compound; symmetry; case; theory; remark; result; expt.
monoclinic cesium iridium fluoride (Cs3IrF6); C2/m; neutral point defect Va_Cs (9-fold site), 30-atom supercell; HSE03; -; "theoretical widest band gap in the vicinity of the Fermi level 3.319 eV; theoretical gap between the highest occupied and lowest unoccupied levels 0.000 eV"; -
CuPN2; I-42d; Fe substituting for Cu, 1 in 8; PBEsol; -; "theoretical widest band gap in the vicinity of the Fermi level 0.647 eV; theoretical gap between the highest occupied and lowest unoccupied levels 0.333 eV"; -
orthorhombic lanthanum hafnium zirconium oxide (La2HfZrO7); Imma; neutral point defect Hf_i, 44-atom supercell; PBEsol; -; "theoretical widest band gap in the vicinity of the Fermi level 2.242 eV; theoretical gap between the highest occupied and lowest unoccupied levels 1.528 eV"; -
tetragonal GaAgS2; -; point defect Sb_Ga, 1-in-8 replacement; LDA; -; "theoretical widest band gap in the vicinity of the Fermi level 0.724 eV; theoretical gap between the highest occupied and lowest unoccupied levels 0.724 eV"; undoped GaAgS2 (I-42d): band gap = 2.73 eV
orthorhombic NbCu3S2Te2; Cmm2; point defect I_Te, 1-in-8 replacement; HSE06; -; "theoretical widest band gap in the vicinity of the Fermi level 0.913 eV; theoretical gap between the highest occupied and lowest unoccupied levels 0.744 eV; total spin moment per cell 0.999 μB; largest on-site spin moment 0.554 μB"; -
orthorhombic cadmium zinc sulfide (CdZn2S3); Imm2; point defect Ga_Cd, 1-in-5 replacement; PBEsol; -; "theoretical widest band gap in the vicinity of the Fermi level 1.426 eV; theoretical gap between the highest occupied and lowest unoccupied levels 0.000 eV"; -
monoclinic Ge7S2Te5; Cm; neutral point defect S_Te (site 1 of 5), 56-atom supercell; DD-RSH-CAM+SOC; -; "theoretical widest band gap in the vicinity of the Fermi level 0.616 eV; theoretical gap between the highest occupied and lowest unoccupied levels 0.616 eV"; -
K2P3; Fddd; neutral K vacancy (8-fold site), 40-atom cell; RS-DDH; -; "theoretical widest band gap in the vicinity of the Fermi level 1.558 eV; total spin moment per cell 1 μB; largest on-site spin moment 0.086 μB"; -
Sc2H2ClBr3; P3m1; S substituting for Br (site 3 of 3), 1 in 12; DSH; -; theoretical widest band gap in the vicinity of the Fermi level 3.301 eV; -
tetragonal barium gold indium oxide (Ba2AuInO4); P4/mmm; -; LDA; -; "theoretical widest band gap in the vicinity of the Fermi level 1.440 eV; theoretical gap between the highest occupied and lowest unoccupied levels 1.440 eV"; -
delafossite InCuO2; R-3m; point defect Sb_In, 1-in-7 replacement; SCAN; -; "theoretical widest band gap in the vicinity of the Fermi level 1.440 eV; theoretical gap between the highest occupied and lowest unoccupied levels 1.440 eV"; -
CaMgSbI; -; Bi substituting for Ca in a sheet, 1 in 8; HSE06; -; "theoretical widest band gap in the vicinity of the Fermi level 1.292 eV; theoretical gap between the highest occupied and lowest unoccupied levels 0.000 eV"; -
VFe4AlSi2; R-3m; Zr substituting for V, 1 in 4; PBEsol; -; "theoretical widest band gap in the vicinity of the Fermi level 0.226 eV; theoretical gap between the highest occupied and lowest unoccupied levels 0.000 eV"; -
cubic TaKO3; -; point defect Se_O, 1-in-24 replacement; HSE06; -; "theoretical widest band gap in the vicinity of the Fermi level 2.704 eV; theoretical gap between the highest occupied and lowest unoccupied levels 2.704 eV"; undoped TaKO3 (perovskite, Pm-3m): band gap = 3.6 eV
Sr3V2O8; R-3m; -; DSH; -; "theoretical widest band gap in the vicinity of the Fermi level 7.257 eV; theoretical gap between the highest occupied and lowest unoccupied levels 7.257 eV"; band gap = 3.45 eV (powder, 295 K, UV-visible diffuse reflectance)
HfSn2GeO8; P-4m2; -; DD-r2SCANH; -; "theoretical widest band gap in the vicinity of the Fermi level 4.543 eV; theoretical gap between the highest occupied and lowest unoccupied levels 4.543 eV"; -
tetragonal CaSiN2; I-42d; point defect Sb_Si, 1-in-16 replacement; DD-r2SCANH; -; "theoretical widest band gap in the vicinity of the Fermi level 3.186 eV; theoretical gap between the highest occupied and lowest unoccupied levels 1.800 eV; total spin moment per cell 1 μB; largest on-site spin moment 0.137 μB"; undoped CaSiN2 (Pbca): optical gap = 4.5 eV (at an unstated temperature, by diffuse reflectance)
trigonal PbSrTeO6; P312; neutral point defect Sr_i, 27-atom supercell; revPBE0+SOC; -; "theoretical widest band gap in the vicinity of the Fermi level 2.998 eV; theoretical gap between the highest occupied and lowest unoccupied levels 2.998 eV"; -
cubic Ba-Sr-Hg-Sn compound BaSrHgSn; F-43m; neutral point defect Hg_Ba, 32-atom supercell; r2SCANh; doubtful; "theoretical widest band gap in the vicinity of the Fermi level 0.398 eV; theoretical gap between the highest occupied and lowest unoccupied levels 0.398 eV"; -
monoclinic yttrium scandium indium nitride (Y3Sc2InN6); C2/m; point defect Zr_Y (site 1 of 2), 1-in-9 replacement; r²SCAN; -; "theoretical widest band gap in the vicinity of the Fermi level 1.045 eV; theoretical gap between the highest occupied and lowest unoccupied levels 0.000 eV"; -
monoclinic SiSSe; C2/m; -; HSE06+D3; -; "theoretical widest band gap in the vicinity of the Fermi level 3.400 eV; theoretical gap between the highest occupied and lowest unoccupied levels 3.400 eV"; -
tetragonal NbCs2SBr5; I4mm; -; r2SCAN+D3(BJ)-ATM; -; "theoretical widest band gap in the vicinity of the Fermi level 1.583 eV; theoretical gap between the highest occupied and lowest unoccupied levels 1.583 eV"; -
pyrite-type SnO2; -; point defect Mo_Sn, 12.5% Mo doping; HSE06; -; "theoretical widest band gap in the vicinity of the Fermi level 1.307 eV; theoretical gap between the highest occupied and lowest unoccupied levels 0.880 eV; total spin moment per cell 2 μB; largest on-site spin moment 1.724 μB"; undoped SnO2 (rutile, P42/mnm): band gap = 3.8 eV (powder, UV-vis-NIR diffuse reflectance)
monoclinic Ga2HgS2Se2; C2; point defect As_Se, 25% As doping; HSE06; -; "theoretical widest band gap in the vicinity of the Fermi level 1.306 eV; theoretical gap between the highest occupied and lowest unoccupied levels 0.000 eV"; -